PET-MAD-S 1.6 (machine-learned potential) run on NaKGeF₆ [F4̄3m] (remark: without LO-TO splitting) finished: highest zone-center phonon frequency = 622 cm⁻¹
LDA run on 2H-tungsten(IV) selenide [P6₃/mmc], (0001) in-plane biaxial strain of +3% (remark: without LO-TO splitting) finished: highest zone-center phonon frequency = 301 cm⁻¹ [observed: unstrained WSe2 (P63/mmc): highest zone-centre phonon = 310 cm⁻¹ (resonant Raman scattering)]
LAK run on NbNiSi [F-43m] (remark: without LO-TO splitting) finished: highest zone-center phonon frequency = 292 cm⁻¹
MACE-MPA-0 (machine-learned potential) run on Sr₂HfRuO₆ [I4/m] (remark: without LO-TO splitting) finished: highest zone-center phonon frequency = 730 cm⁻¹
PBEsol run on geikielite (magnesium titanium trioxide) [R3̄] (remark: without LO-TO splitting) finished: highest zone-center phonon frequency = 702 cm⁻¹ [observed: highest zone-centre phonon = 714 cm⁻¹ (powder, 293 K, Raman spectroscopy)]
PBE run on LaCuOSe [P4/nmm], -1% biaxial strain in the (001) plane (remark: without LO-TO splitting) finished: highest zone-center phonon frequency = 433 cm⁻¹
r2SCAN run on ScAlN2 [P4/mmm] (remark: without LO-TO splitting) finished: highest zone-center phonon frequency = 651 cm⁻¹
Tersoff (force field) run on alpha-quartz SiO2 [P3121] (remark: without LO-TO splitting) finished: highest zone-center phonon frequency = 1228 cm⁻¹ [observed: highest zone-centre phonon = 1157 cm⁻¹ (1.5 K, infrared reflectivity fit)]